First-principles data

cubic NpNi (Fd3̄m)
functional: DFT-r2SCAN
bulk modulus: 143 GPa

orthorhombic NaW₂O₆ (Cmcm)
functional: r²SCAN+U
density: 7.19 g/cm³
energy above competing phases: 96 meV/atom
states at Fermi level: 0.10 per eV per atom

monoclinic Y₄Co₂Zn₃ (P2/m)
functional: DFT-r2SCAN
largest atomic moment: 1.25 μB
magnetisation: 0.08 T
size of the spin polarisation at Fermi level: 3 %
lead of parallel spins over the best other order: 8 meV per magnetic atom

melilite-type Ba₂CoGe₂O₇
functional: DFT-r2SCAN
remark: the magnetic order is undecided
largest atomic moment: 2.46 μB
magnetisation: 0.00 T
lead of parallel spins over the best other order: -5 meV per magnetic atom
measured: ordered moment 2.7 μB (melilite type, orthorhombic Cmm2 description, single crystal, for Co, 4 K, spherical neutron polarimetry), saturation moment per atom 0.2583 μB (in a saturating field, along c, 0.5 K, pulsed-field magnetization)

orthorhombic LiIO₄ (P2₁2₁2)
functional: DFT-r2SCAN
net moment: 0.00 μB per atom

Ba2SrZr2O7 (C2/m)
functional: DFT-r2SCAN
net moment: 0.00 μB per atom

NaCaBe2F7 (P-1)
functional: r²SCAN0
calculated least direct gap: 11.00 eV
density: 2.85 g/cm³
energy above competing phases: 8 meV/atom

triclinic CsKFe₂S₄ (P1̄)
functional: DFT-r2SCAN
volume: 27.4 Å³ per atom